Computed values

crystal, space group, system, functional, atomic volume [Å³ per atom], experiment
LiSbS2, C2/c, -1% biaxial strain in the (100) plane, PBEsol, 19.4, -
tetragonal ordered InAs₀.₅Sb₀.₅, #99, initial symmetry P4mm, PBE+rVV10L, 26.2, -
Ag, Im-3m, -, PBEsol, 16.7, Ag (Fm-3m): volume 16.87 Å³/atom (diffraction)
monoclinic TiGe₂O₆, #5, (001) in-plane biaxial strain of +2.25%, PBEsol, 15.7, -
orthorhombic In₂AlSb₂As, #44, -, PBEsol, 30.3, -
rhombohedral InGaO₃, #148, [112̄0] axis strained uniaxially by -1.5%, PET-OMat-S (machine-learned potential), 11.6, unstrained InGaO3 (P63/mmc): volume 11.42 Å³/atom (diffraction)
monoclinic ordered PtNiGa₁.₅Al₁.₅, #6, (001) in-plane biaxial strain of +1.5%, PBE, 15.6, -
trigonal ScAl₂N₃, #156, -, CHGNet 0.3.0+D3(BJ) (machine-learned potential), 11.6, -